{"formula": "K2Ag3Br5 (potassium silver bromide)", "sg": "C2/m, no. 12", "xc": "WC", "remark": "doubtful: it includes the strain energy of another functional's geometry", "heat of formation [eV per atom]": -1.1}
{"formula": "UGe2", "sg": "Cmmm", "case": "+4.5% biaxial strain in the (100) plane, other dimensions held", "xc": "DFT (LDA)", "net magnetic moment μ [μB per atom]": 0.6, "measured": "unstrained UGe2 (Cmmm): saturation moment per atom 0.467 μB (low temperature)"}
{"formula": "Ti2NbAl9 intermetallic", "sg": "C2/m, no. 12", "case": "(001)-plane biaxial strain: +3%, cell clamped out of plane", "xc": "DFT-PBEsol", "density of states N(E) averaged over approximately E_F ± 0.4 eV [states/eV per atom]": 0.371, "total energy per atom referenced to zero strain [meV per atom]": 22.99, "direction-averaged in-plane stress σ_ip (positive for tension) [GPa]": 7.533}
{"formula": "SrAg2Sn2", "sg": "Pmmn", "xc": "DFT-PBEsol", "remark": "doubtful", "density of states N(E) averaged over approximately E_F ± 0.2 eV [states/eV per atom]": 0.490}
{"formula": "Ti3ZrC3", "sg": "Cmcm", "xc": "SOGGA", "density of states N(E) averaged over approximately E_F ± 0.4 eV [states/eV per atom]": 0.430}
{"formula": "2H-CuAlO2", "sg": "P63/mmc, no. 194", "case": "ε_[11-20] = +0.8%, uniaxial", "xc": "r²SCAN+D3(BJ)", "effective mass of electrons [m0]": 0.71}
{"formula": "Cs2WBr6", "sg": "Fm-3m", "xc": "DFT-HSE06", "computed band-gap energy [eV]": 0.0}
{"formula": "RaAs2O6", "sg": "P-31m", "xc": "PET-MAD-S 1.6 (machine-learned potential)", "C44 [GPa]": 46.61, "polycrystalline Poisson's ratio ν (Hill average)": 0.280, "polycrystalline longitudinal sound velocity [km s⁻¹]": 5.374, "isotropic aggregate V_S [km s⁻¹]": 2.971, "Debye temperature (elastic) [K]": 408.8}
{"formula": "Bi4Ti3O12", "sg": "I4/mmm", "xc": "DFT-PBEsol", "computed direct band gap [eV]": 2.378}
{"formula": "Sr4AuZn3 intermetallic", "sg": "Pmm2, no. 25", "case": "(001)-plane biaxial strain: -3%, cell clamped out of plane", "xc": "DFT-r2SCAN", "mean distance to the closest neighbouring atom [Å]": 2.948, "minimum distance from Au to its nearest neighbors [Å]": 2.666, "d_max from Au to its first coordination shell [Å]": 2.666}
{"formula": "Ti6C3S2", "sg": "C2/m", "case": "-2% biaxial strain in the (100) plane", "xc": "HSEsol", "V/N [Å³/atom]": 12}
{"formula": "Cl", "sg": "Cmce, no. 64", "case": "P = 6 GPa", "xc": "DFT (LDA)", "remark": "without LO-TO splitting", "highest phonon wavenumber at q = 0 (without LO–TO splitting) [cm-1]": 451, "measured": "Cl (Cmce) at ambient pressure: highest zone-centre phonon 539 cm⁻¹ (Raman spectroscopy)"}
{"formula": "Ta5Ni", "sg": "P4/mmm", "xc": "PET-OMat-S (machine-learned potential)", "V/N [Å³/atom]": 17}
{"formula": "ZnMn2SnO6 (zinc manganese tin oxide)", "sg": "R3, no. 146", "case": "ferromagnetic (0001) planes stacked antiferromagnetically", "xc": "PBEsol+U", "largest atomic spin magnetic moment [μB]": 4.578}
{"formula": "ScNbN2 (scandium niobium nitride)", "sg": "P-3m1, no. 164", "xc": "TASK", "density of states N(E) averaged over approximately E_F ± 0.4 eV [states/eV per atom]": 0.166}
{"formula": "Ga3AlN2As2", "sg": "P3m1, no. 156", "xc": "DFT-PBEsol", "heat of formation [eV per atom]": -0.3}
{"formula": "Mn3Sn2 intermetallic", "sg": "Pnma, no. 62", "case": "+3.6% shear, axes [100] and [010]", "xc": "DFT-HSE06", "net magnetic moment μ [μB per atom]": 2.5}
{"formula": "Pb4SrTe5", "sg": "R-3m", "xc": "DFT-PBEsol", "direction-averaged hole mass m_h (harmonic mean) [m0]": 0.166}
{"formula": "Ag3ZrSe4 (silver zirconium selenide)", "sg": "Amm2, no. 38", "xc": "DFT-PBEsol", "V/N [Å³/atom]": 26}
{"formula": "Ta2Ru5 intermetallic", "sg": "R-3m, no. 166", "xc": "DFT-r2SCAN", "density of states N(E) averaged over approximately E_F ± 0.2 eV [states/eV per atom]": 1.154}
{"formula": "Li9BiSb2 (lithium bismuth antimonide)", "sg": "Immm, no. 71", "case": "(001)-plane biaxial strain: +1.5%, cell clamped out of plane", "xc": "DFT-PBEsol", "computed band-gap energy [eV]": 0.5}
{"formula": "ZrSnSSe3", "sg": "Cm, no. 8", "case": "+0.8% (100) biaxial strain", "xc": "r²SCAN+D3(BJ)-ATM", "V/N [Å³/atom]": 26}
{"formula": "Ag2TeS", "sg": "Cmc21, no. 36", "xc": "optPBE-vdW", "V/N [Å³/atom]": 26}
{"formula": "V2CSb", "sg": "P63/mmc, no. 194", "xc": "rev-vdW-DF2", "V/N [Å³/atom]": 14}